Calculated properties

1. MnN2Na2 (P-3m1, trigonal): PET-OMat-S (machine-learned potential) V/N 14 A^3/atom
2. β-nickel monoaluminide: GGA-PBE V/N 12 A^3/atom [experiment: volume 11.96 Å³/atom (diffraction)]
3. CaF4Mg (P4/mmm, tetragonal): r2SCAN meta-GGA V/N 12 A^3/atom
4. ordered Ga0.6Al0.4As0.8P0.2 (Cm, monoclinic): DFT-LDA V/N 22 A^3/atom
5. Ag3As (P63/mmc): GGA-PBE V/N 18 A^3/atom
6. SnGe2N4 (P21/m): GGA-PBEsol V/N 14 A^3/atom
7. Sr2H3NO6 (P-62m): r2SCAN meta-GGA V/N 11 A^3/atom [experiment: volume 11.20 Å³/atom (293 K, diffraction)]
8. FeGePtSi (P2_1, monoclinic): MACE-MPA-0 (machine-learned potential) V/N 14 A^3/atom
9. Co3GdNi2 (P6/mmm, hexagonal): GGA-PBEsol V/N 13 A^3/atom
10. NaSSeY (Cm, monoclinic): SevenNet-0 (machine-learned potential) V/N 25 A^3/atom
11. ordered Cd0.5Hg0.5Se (P3m1, trigonal): GGA-PBE V/N 30 A^3/atom
12. Bi3SbSe3Te3 (Cm): r2SCAN+D3(BJ) V/N 32 A^3/atom
13. N3Sc2Y (P-3m1, trigonal): PET-OMat-S (machine-learned potential) V/N 13 A^3/atom
14. N3PSn (Amm2, orthorhombic): GGA-PBE V/N 14 A^3/atom
15. InO3Sc (R3c, rhombohedral): GGA-PBEsol V/N 12 A^3/atom
16. ordered BaZr0.5Ti0.5O3 (P4/mmm, tetragonal): GGA-PBEsol V/N 14 A^3/atom
17. potassium tetrafluoroaluminate (KAlF4) (P4/mbm, tetragonal): GGA-PBEsol V/N 13 A^3/atom [experiment: volume 13.06 Å³/atom (diffraction)]
18. NaLi3InVO6 (P1): PBE+U V/N 13 A^3/atom
19. ZnHg4S5 (F222): Stillinger-Weber (force field) V/N 24 A^3/atom
20. InGa3Sb4 (Pmm2): GGA-PBEsol V/N 31 A^3/atom
21. AgAu2Pt3 (C2, monoclinic): GGA-PBEsol V/N 16 A^3/atom
22. CdZnSn2O6 (R3): GGA-PBEsol V/N 12 A^3/atom
23. ordered Si0.5Ge2.5N4 (I-4, tetragonal): GGA-PBEsol V/N 11 A^3/atom
24. ordered SrHf0.5Ti0.5O3 (I4/m, tetragonal): GGA-PBEsol V/N 13 A^3/atom
25. NbRu9TaW (P3m1, trigonal): PET-OMat-S (machine-learned potential) V/N 15 A^3/atom
26. ordered Sn0.5Si0.5O2 (C222_1, orthorhombic): GGA-PBEsol V/N 16 A^3/atom
27. rock-salt InSe (Fm-3m): MACE-MPA-0 (machine-learned potential) V/N 26 A^3/atom
28. BiGaTe3 (C2/m, monoclinic): r2SCAN meta-GGA V/N 31 A^3/atom
29. As2Ga2InSb (P3m1, trigonal): PET-MAD-S 1.6+D3(BJ) (machine-learned potential) V/N 26 A^3/atom
30. SrFI (P4/nmm): PBE+D3(BJ) V/N 26 A^3/atom
31. ordered Zn0.75Cd0.25S (P-43m, cubic): PET-OMat-S (machine-learned potential) V/N 22 A^3/atom
32. CoMoNiSi3 (R3m, rhombohedral): PET-OMat-S (machine-learned potential) V/N 14 A^3/atom